First-principles data

| compound | symmetry | case | experimental value | theory | remark | computed bandgap energy [eV] |
|---|---|---|---|---|---|---|
| As2 F2 O6 Ti1 | P-3m1 | - | - | rVV10 | - | 2.26 |
| Ba2SiO4 (barium orthosilicate) | Fddd | - | - | HSE06 | - | 5.60 |
| GaAl5N5P | R3 | - | - | HSE06 | - | 3.33 |
| Au2 Mg1 Mn2 Sn1 | Imm2 | - | - | HSE06 | not the ground state; doubtful: it relaxed to a cell whose proportions differ from the given one's by over 8% | 0.00 |
| AlAsO4 (aluminum arsenate) | F-43m | - | - | WC | - | 3.99 |
| Cs1 F1 H2 Sr1 | P4/mmm | at the lattice parameters of CsCaH2F | - | SOGGA | - | 2.01 |
| omega-tungsten diboride | - | - | band gap 0 eV (metallic, no gap) | AM05 | - | 0.00 |
| Au4 In1 Pd7 | P-43m | - | - | HSE06 | - | 0.00 |
| Al3 Cu1 Ni1 Pt1 | P4mm | - | - | HSE12 | - | 0.00 |
| K5 P2 Rb1 | P3m1 | - | - | Hartree-Fock | - | 5.14 |
| TiCu2Al | Fm-3m | -1% biaxial strain in the (110) plane | - | HISS | - | 0.00 |
| F6 Mn2 Sr1 | P-31m | - | - | HSE06 | - | 4.65 |
| Na1 Sc1 Te2 | P-421m | at the lattice parameters of ScAgTe2 | unstrained Na1 Sc1 Te2 (R-3m): band gap 1.2 eV (powder, optical absorption) | HSE06 | - | 1.26 |
| Al2 C1 Ti6 | P-62m | - | - | HSE06 | - | 0.00 |
| cubic boron arsenide | - | - | band gap 1.82 eV (cubic (zinc blende), single crystal, 300 K, UV-visible absorption) | PBEsol | - | 1.08 |
| Fr1 Lu1 Te2 | P63/mmc | - | - | r2SCANh | - | 2.19 |